First-principles data

formula; space group; case; method; remark; result; experimental value
SnV₃; No. 123; As_Sn center, substitution level 1/8; HSE06 hybrid DFT; -; density of electronic states g(E) within roughly 0.4 eV on either side of the Fermi level 0.637 states/eV per atom; -
(100)-oriented SnTi₂Zn surface; No. 139; film 8.0 angstroms in thickness; r²SCAN+D3(BJ); -; E_surf 1.85 J m⁻²; -
BCaPdPt₃; No. 191; In_Pd center, substitution level 1/6; DFT (PBEsol); -; density of electronic states g(E) within roughly 0.4 eV on either side of the Fermi level 0.385 states/eV per atom; -
WInO4; C2/m; -; r2SCAN meta-GGA; -; calculated bandgap 1.03 eV; -
KTaO3; P4mm; -; WC; -; atomic volume 12.7 Å^3/atom; KTaO3 (Pm-3m): volume = 12.69 Å³/atom (298 K, diffraction)
CuGaO₄Si; No. 24; Al_Si center, substitution level 1/4; HSE06 hybrid DFT; doubtful: the k-mesh, or the interpolation on it, may be too coarse; calculated HOMO-LUMO gap 0.097 eV; -
La₄Sb₂Sn; No. 122; Ge_Sn center, substitution level 1/4; r2SCAN meta-GGA; -; "unit cell dimension a 9.710 Å; c 9.766 Å; average distance from the dopant site to its 8 nearest neighbors 3.287 Å; change in average atomic volume -1.087 %"; -
La2W2O9; P-1; Ti substituting for La (site 1 of 2), 1 in 4; DFT (PBEsol); -; ΔE_sub 4.41 eV; -
AgCuIn₂Te₄; No. 121; -; evGW0@r²SCAN; -; calculated bandgap 0.38 eV; -
In₃Lu₃Se₄Te₂; No. 1; -; DFT (PBEsol); doubtful: it relaxed to a cell whose proportions differ from the given one's by over 8%; "hole eff. mass (directional harmonic avg.) 0.357 m0; ΔH_mix relative to LuInSe₂ (R3m) and LuInTe₂ (R3m) 5.226 meV per atom"; -
GeS₃Si; No. 14; -; r²SCAN+rVV10; -; mean interlayer d-spacing 6.733 Å; -
(100)-oriented NiTe surface; No. 87; film 9.0 angstroms in thickness; r2SCAN meta-GGA; -; "average nearest-neighbor distance 2.490 Å; film thickness (nucleus to nucleus) 7.432 Å; separation of the closest pair of atoms 2.423 Å"; -
ordered Zr₂Ta₀.₅Nb₀.₅Si₂; No. 83; -; SevenNet-l3i5 (machine-learned potential); -; bulk modulus K 150 GPa; -
S2SeZn3; #4; boron substituting for zinc (site 2 of 3), 1/12 substitution; HSE06 hybrid DFT; doubtful: it includes the strain energy of another functional's geometry; ΔE_sub 4.00 eV; -
(001)-oriented Nb₆PdTa₅ surface; No. 71; film 6.9 angstroms in thickness; HSE06 hybrid DFT; -; density of electronic states g(E) within roughly 0.2 eV on either side of the Fermi level 1.133 states/eV per atom; -
(010)-oriented ordered Mg₀.₅Zn₀.₅Te surface; No. 33; film 8.9 angstroms in thickness; vdW-DF3-opt2; -; CBM depth below vacuum 3.52 eV; -
LaRh₄Si₄Y; No. 123; -; HSE12s; -; density of electronic states g(E) within roughly 0.4 eV on either side of the Fermi level 0.325 states/eV per atom; -
HgPd₅Se; No. 123; Te_Se center, substitution level 1/4; r2SCAN meta-GGA; -; density of electronic states g(E) within roughly 0.4 eV on either side of the Fermi level 0.351 states/eV per atom; -
(001)-oriented Pd₂SbSr surface; No. 62; film 9.5 angstroms in thickness; r2SCAN meta-GGA; -; E_surf 0.98 J m⁻²; -
Zr2GeSiO8; C2; -; DFT (PBEsol); doubtful; hole eff. mass (directional harmonic avg.) 2.824 m0; -
Nb₃S₄; No. 164; sheet, thickness of 2 layers; rVV10; -; density of electronic states g(E) within roughly 0.2 eV on either side of the Fermi level 0.312 states/eV per atom; -
CoPt₂; No. 141; -; r²SCAN+rVV10; -; total magnetic moment per atom 0.94 μB per atom; -
(100)-oriented AgHfZr surface; No. 129; film 4.6 angstroms in thickness; HSE06 hybrid DFT; -; density of electronic states g(E) within roughly 0.2 eV on either side of the Fermi level 0.957 states/eV per atom; -
C₂PS₃Y₆; No. 12; -; r²SCAN+SOC; -; formation energy from the elements -1.79 eV/atom; -